Crystal & Space group & System & Functional & Remark & Result & measured \\
\hline
Mg$_5$CuO$_6$ & Cm & - & PBEsol & - & net magnetic moment μ 0.08 μB per atom & - \\
InAlB2N4 & Pm & - & r²SCAN & - & directional harmonic mean hole mass ⟨1/m$_h$*⟩⁻¹ 0.636 m₀ & - \\
Al2BN3 & P3m1 & at 8 GPa & PBE & - & computed bandgap 4.50 eV & - \\
CoAgCu & P3m1 & - & PBE & not the ground state & DOS near E$_F$ (about ±0.2 eV) 0.807 states/eV per atom; near-E$_F$ spin polarization -61.56 %; max. atomic spin moment m$_s$ 1.642 Bohr magnetons & - \\
AgAlTe$_2$ & I$\bar{4}$2d & (001) plane strained biaxially by +1.5% & HSE06@PBE & - & computed bandgap 1.80 eV & unstrained AgAlTe2 (I-42d): band gap 2.35 eV \\
CaAl$_2$ & P6/mmm & P$\bar{3}$m1 before relaxation & PBE & - & DOS near E$_F$ (about ±0.2 eV) 0.430 states/eV per atom; total energy with respect to the P6/mmm structure -2.03 meV/atom & - \\
YbMg$_2$Bi$_2$ & P$\bar{3}$m1 & (0001) plane strained biaxially by -1.2% & SevenNet-0 (machine-learned potential) & - & strain energy 1.066 meV/atom; average in-plane normal stress (+ tensile, − compressive) -0.475 GPa & - \\
Sb & - & 2D form & PET-OMAD-S (machine-learned potential) & - & mean 2D Young's modulus 35.45 N/m & - \\
MgNb$_2$O$_6$ & P2$_1$/c & - & SevenNet-0+D3(BJ) (machine-learned potential) & - & lowest zone-center optical phonon frequency (negative if imaginary) 73.09 cm-1 & - \\
KSn$_2$Cl$_5$ & I4/mcm & at 4 GPa & r²SCAN & - & electron band mass 0.43 m₀ & - \\
SiCO$_4$ & P2$_1$ & (010) plane strained biaxially by +0.8% & PBE0@PBE & - & computed smallest valence-to-conduction band gap at the same k-point 9.387 eV & - \\
W$_3$MoO$_{12}$ & P4mm & at 12 GPa & SevenNet-0 (machine-learned potential) & - & volume 13.7 Å3/atom & - \\